Calculations on KSn3P3 in Pnma with GGA-PBE yield a volume of 29 Å^3/atom.
Calculations on CoCu2Ni2 in I4/mmm with GGA-PBE yield a volume of 11 Å^3/atom.
Calculations on Ga2AlP2As in P3m1 with GGA-PBEsol yield a volume of 21 Å^3/atom.
With PET-OMAD-S (machine-learned potential), we obtain for Ta3V in P2/m (biaxial ε_∥ = +0.8%, (001) plane) a volume of 17 Å^3/atom.
Calculations on Li4NbO4 in I4/m (biaxial ε_∥ = +3%, (001) plane) with PET-OMat-S (machine-learned potential) yield a volume of 11 Å^3/atom.
With SevenNet-0 (machine-learned potential), we obtain for HfO6Pb2Ti in Fm-3m (-2.4% uniaxial strain parallel to [110]) a volume of 13 Å^3/atom.
Calculations on MgO8Sc4Zn in F-43m (-2.4% uniaxial strain parallel to [001]) with SevenNet-l3i5 (machine-learned potential) yield a volume of 12 Å^3/atom.
With SevenNet-l3i5 (machine-learned potential), we obtain for AlIn2O6Sc in R3 a volume of 12 Å^3/atom.
Calculations on Al4C5HfZr in R3m (biaxial ε_∥ = +2.4%, (0001) plane) with GGA-PBEsol yield a volume of 12 Å^3/atom.
Calculations on Ge2Si2TiZr in P2 (biaxial ε_∥ = +1%, (001) plane) with GGA-PBE yield a volume of 17 Å^3/atom.
With GFN1-xTB (tight binding), we obtain for As2In4PSb in P-42m a volume of 29 Å^3/atom.
Calculations on ZnSnN2 in P-6m2 with rVV10 yield a volume of 16 Å^3/atom.
With revPBE, we obtain for In3PSb2 in Imm2 (+0.75% uniaxial strain along [100]) a volume of 33 Å^3/atom.
Calculations on MgZnO2 in P4/mmm (-0.8% uniaxial strain along [110]) with GGA-PBE yield a volume of 10 Å^3/atom.
With GGA-PBEsol, we obtain for Cd2ReC2 in Imm2 a volume of 18 Å^3/atom.
Calculations on Co in Im-3m with GGA-PBE yield a volume of 11 Å^3/atom. Experimentally, Co (Fm-3m) has a volume of 11.13 Å³/atom (291 K, diffraction).
Calculations on B3Pt4 in C2/c with PET-OMat-S (machine-learned potential) yield a volume of 12 Å^3/atom.
Calculations on AsGa5Sb4 in Imm2 (-1.5% uniaxial strain parallel to [100]) with MACE-MPA-0 (machine-learned potential) yield a volume of 28 Å^3/atom.
With PET-OMat-S (machine-learned potential), we obtain for AgAlCuPt in Pmmm (+2.4% uniaxial strain parallel to [001]) a volume of 15 Å^3/atom.
With r²SCAN, we obtain for Hf2O8TiZr in P-42m (biaxial ε_∥ = -1.2%, (001) plane) a volume of 11 Å^3/atom.
Calculations on Ruddlesden–Popper Ba3O7Zr2 with GGA-PBEsol yield a volume of 16 Å^3/atom.
Calculations on CoMgO3 in R-3 with r2SCAN+rVV10 yield a volume of 9 Å^3/atom.
Calculations on Mg2MnO4Zn in P4mm with GGA-PBEsol (remark: not the ground state) yield a volume of 10 Å^3/atom.
Calculations on Al3N4Sc in P-43m with LDA yield a volume of 11 Å^3/atom.